Calculated properties

Calculations on CaIrRuSi2 (I-4m2) with DFT-HSE06 yield a ΔEf of -0.97 eV atom⁻¹.

Calculations on NSbTi₂ (#194) with DFT-r2SCAN yield a ΔEf of -1.16 eV atom⁻¹.

Calculations on Ba2ZnCdSn2 (C2/m) with r2SCAN+SOC (remark: doubtful: it includes the strain energy of another functional's geometry) yield a ΔEf of -0.65 eV atom⁻¹.

With DFT-r2SCAN, we obtain for AsBiCs₄Sb₄ (#42) a ΔEf of -0.51 eV atom⁻¹.

With DFT-PBEsol, we obtain for CuInSSe (I212121) a ΔEf of -0.46 eV atom⁻¹.

With DFT-r2SCAN, we obtain for Ge₂HfNb₂Ti (#107) a ΔEf of -0.63 eV atom⁻¹.

Calculations on AsGa₄N₂P (#25) with DFT-r2SCAN yield a ΔEf of -0.27 eV atom⁻¹.

With DFT-HSE06, we obtain for BaNa₂Sb₂Sr (#115) a ΔEf of -0.91 eV atom⁻¹.

With DFT (LDA), we obtain for LiN₃ (#140) (remark: doubtful: it includes the strain energy of another functional's geometry) a ΔEf of -0.32 eV atom⁻¹. In the lab, LiN3 (C2/m) shows a formation enthalpy of 11 kJ/mol, or 0.0285 eV/atom.

With revTPSS, we obtain for Ru₃Ti₂Zr (#123) (remark: doubtful: it includes the strain energy of another functional's geometry) a ΔEf of -0.70 eV atom⁻¹.

Calculations on rutile O₂Ru with SevenNet-l3i5 (machine-learned potential) yield a ΔEf of -0.99 eV atom⁻¹. As measured, it has a formation enthalpy of -306 kJ/mol (tetragonal, 298 K).

Calculations on AgCaYZn (#216) with vdW-DF-C09 yield a ΔEf of -0.30 eV atom⁻¹.

Calculations on Cu₃Pt (#12) with DFT-r2SCAN yield a ΔEf of -0.12 eV atom⁻¹. Measurements on Cu3Pt (Pm-3m) find a formation enthalpy of -43.2 kJ/mol.

Calculations on AlLaMgY (#216) with rev-vdW-DF2 yield a ΔEf of -0.28 eV atom⁻¹.

With GAM, we obtain for Al₃Ni₂Pt (#123) a ΔEf of -0.71 eV atom⁻¹.

With PET-OMAD-S (machine-learned potential), we obtain for Ag₂CdLa (#166) a ΔEf of -0.22 eV atom⁻¹.

Calculations on Ga₂In₂S₃Se (#8) with r2SCAN+D3(BJ) yield a ΔEf of -0.75 eV atom⁻¹.

Calculations on InIrPdSc (#119) with DFT-HSE06 yield a ΔEf of -0.91 eV atom⁻¹.

Calculations on Cs₂F₄O₂Os (#12) with TPSS (remark: doubtful: it includes the strain energy of another functional's geometry) yield a ΔEf of -2.00 eV atom⁻¹.

Calculations on Ga5AlP4As2 (P3m1) with DFT-r2SCAN yield a ΔEf of -0.35 eV atom⁻¹.

With SevenNet-0 (machine-learned potential), we obtain for C₂Sc₃ (#166) a ΔEf of -0.60 eV atom⁻¹.

With SG4, we obtain for AsCd₂Ge₂P₂Sb (#5) a ΔEf of 0.02 eV atom⁻¹.

With DFT-PBEsol, we obtain for CuNi₂Ti (#119) a ΔEf of -0.37 eV atom⁻¹.

With DFT-r2SCAN, we obtain for CaS₂TeZn₂ (#156) a ΔEf of -1.13 eV atom⁻¹.